| Crystal | Symmetry | System | measured | Method | Remark | Result |
|---|---|---|---|---|---|---|
| Fe8Ga | P-3m1 | - | - | r2SCAN | - | cell volume per atom 12 Å^3/atom |
| GaAlSb2 | I-42d | - | - | r2SCAN | - | formation energy -0.2 eV atom⁻¹ |
| 4H-NbSe2 | P-6m2 | - | volume 22.24 Å³/atom (diffraction) | r2SCAN+rVV10 | - | cell volume per atom 22 Å^3/atom |
| Ta7Fe6 | R-3m | - | - | r2SCAN | - | bulk modulus B0 202 GPa |
| CsRu4GaAl2Ge | P4/nmm | - | - | r2SCAN+rVV10 | - | net spin moment 0.0 Bohr magnetons per atom |
| Y3Ag2In | P-3m1 | - | - | r2SCAN | - | shear elastic modulus 26 GPa; Young's modulus 68 GPa |
| Ba2La2GeSe3 | Pmma | - | - | r2SCAN+rVV10 | - | theoretical band gap Eg 0.0 eV |
| In8Ga7Al16IrO48 | P1 | - | - | HSE06 | - | cell volume per atom 11 Å^3/atom |
| TiTaWC3 | P3m1 | - | - | r2SCAN | - | shear elastic modulus 218 GPa; Young's modulus 535 GPa |
| Mg3Se2S | I-4m2 | Va_Mg (q = 0) | - | r2SCAN+rVV10 | - | change in total supercell magnetisation on introducing a vacancy 2 μB |
| W4O11Te2 | I4/mmm | - | - | r2SCAN | - | density 7.13 g cm⁻³; energy relative to competing phases 101 meV atom⁻¹; atomisation energy per atom 5.91 eV atom⁻¹; density of states at the Fermi level 0.20 per eV per atom |
| AgAs2O6 | C2/m | - | - | r2SCAN | - | bulk modulus B0 137 GPa |
| Ir4Si3As2Te3 | Pc | - | - | r2SCAN+rVV10 | - | density 10.32 g cm⁻³; energy relative to competing phases 22 meV atom⁻¹; atomisation energy per atom 5.40 eV atom⁻¹ |
| Ag4SbTe | R3m | - | - | r2SCAN+rVV10 | - | shear elastic modulus 8 GPa; Young's modulus 23 GPa |
| NdTa2O6F | Imma | - | - | HSE06 | 4f levels left out | theoretical Eg (direct) 5.00 eV; theoretical band-gap energy (incl. SOC) 4.67 eV |
| HfV2N3 | Immm | (011)-oriented surface | - | r2SCAN | - | surface formation energy 2.2 J/m^2 |
| macedonite (PbTiO3) | - | - | - | the study of doping limits (r2SCAN, against HSE06's band edges) | - | p-type doping limit above the VBM 0.27 eV; n-type doping limit below the CBM 0.56 eV |
| AuGaAl | F-43m | - | - | r2SCAN | - | net spin moment 0.0 Bohr magnetons per atom |
| HfCu | P4/nmm | - | - | derived from PBEsol, and from the RPA on the lowest face (on RPBE's orbitals, with PBEsol's relaxation) | - | shear modulus times atomic spacing, normalized by the random-phase approximation (RPA) surface energy 8.0 |
| Cu18Au6TlTe | Amm2 | - | - | r2SCAN | - | area-averaged γ of the equilibrium crystal shape (ECS) 0.48 J/m^2; Wulff area ratio A_{hkl}/A_total for the dominant form 72 %; flatness of the Wulff construction 5.22; particle elongation (Gibbs–Wulff construction) 1; Wadell sphericity of the Wulff polyhedron 0.61; E_f of a 5 nm nanoparticle 0.062 eV atom⁻¹ |
| Cs3Al2SbTe3 | C2 | - | - | HSE06+D3 | - | formation energy -0.8 eV atom⁻¹ |
| CaLaAlGeN4 | P21 | - | - | HSE06 | - | formation energy -1.0 eV atom⁻¹ |
| chalcopyrite CuInSe2 | I-42d | (110)-oriented surface | CuInSe2 (I-42d): ionisation energy 5.65 eV (single crystal, (011) face, photoelectron spectroscopy) | r2SCAN+rVV10 | - | IP 5.1 eV |
| MgGa2SiN4 | Pmn21 | (110)-oriented surface | - | r2SCAN | - | surface formation energy 1.8 J/m^2 |
| MoSn15Ge16Si31As | P1 | - | - | r2SCANh | - | cell volume per atom 24 Å^3/atom |
| CsNa2Si17 | Fd-3m | - | - | r2SCAN | - | net spin moment 0.0 Bohr magnetons per atom |
| Tb4MgNi | F-43m | (311)-oriented surface, without spin polarization | - | r2SCAN | - | surface formation energy 1.1 J/m^2 |
| RbY(CN2)2 | Pbcn | - | - | r2SCAN | - | formation energy -0.9 eV atom⁻¹ |
| ZrCu2Si2 | I4/mmm | pH: 7 | - | a Pourbaix diagram (r2SCAN, with tabulated energies of ions and oxides) | - | ΔG_pbx (pH 7, 0 V) 2.33 eV atom⁻¹; fraction of non-O, non-H atoms dissolved or released as gas at pH 7 and 0 V 20 %; Pilling–Bedworth ratio for the O-containing solids formed at pH 7 and 0 V 0.9 |
| Ba3Cu2ScInO5Te2 | Cmce | - | - | HSE06 | - | net spin moment 0.0 Bohr magnetons per atom |
| Ba3Sr2(O2)4F2 | C2/m | - | - | r2SCAN | - | density 5.22 g cm⁻³; energy relative to competing phases 18 meV atom⁻¹; atomisation energy per atom 4.78 eV atom⁻¹ |
| Hf5Hg3N3 | R3m | - | - | r2SCAN | - | bulk modulus B0 158 GPa |